| Compound | Symmetry | Case | Method | Average volume per atom [A^3/atom] | experiment |
|---|---|---|---|---|---|
| SnGe9 | Imm2 | +0.8% uniaxial strain along [001] | GFN1-xTB (tight binding) | 25 | - |
| anatase TiO2 | - | +3% biaxial strain parallel to (001) | r²SCAN | 12 | unstrained TiO2 (I41/amd): volume 11.17 Å³/atom (diffraction) |
| Ag1 W3 | P2/m | - | EAM (force field) | 17 | - |
| LiNbO3-type MgSnO3 | - | at 5 GPa | PET-MAD-S 1.6 (machine-learned potential) | 11 | - |
| SiGe | R-3m | +2% biaxial strain in the (10-10) plane | PET-OMat-S (machine-learned potential) | 23 | - |
| Mn1 V1 Zn6 | P4/mmm | -1.6% biaxial strain parallel to (001) | LDA | 12 | - |
| Bi1 Ga1 Ni2 | Pmn21 | +1.6% biaxial strain parallel to (001) | MACE-MPA-0 (machine-learned potential) | 16 | - |
| S1 Se1 Zn2 | P3m1 | - | PET-OMat-S (machine-learned potential) | 22 | - |
| VTaC2 | P-6 | +1.2% biaxial strain in the (11-20) plane | GGA-PBE | 11 | - |
| Ni1 Te1 | Cmcm | - | SevenNet-l3i5 (machine-learned potential) | 18 | Ni1 Te1 (P63/mmc): volume 18.15 Å³/atom (diffraction) |
| Pt1 S1 | P42/mmc | +0.75% biaxial strain parallel to (001) | GGA-PBE | 19 | unstrained Pt1 S1 (P42/mmc): volume 18.36 Å³/atom (diffraction) |
| Al2 C1 Hf4 N1 | P-3m1 | - | PET-MAD-S 1.6 (machine-learned potential) | 16 | - |
| Al3 Pt1 Rh2 | Cmmm | - | GGA-PBE | 14 | - |
| Ce1 Ir5 | P6/mmm | at 10 GPa | MACE-MPA-0 (machine-learned potential) | 17 | Ce1 Ir5 (P6/mmm) at ambient pressure: volume 17.43 Å³/atom (diffraction) |
| Be1 Ni1 O2 | P3m1 | - | GGA-PBE | 9 | - |
| Gd1 O3 Sc1 | Pnma | - | PET-OMat-S (machine-learned potential) | 13 | volume 12.47 Å³/atom (diffraction) |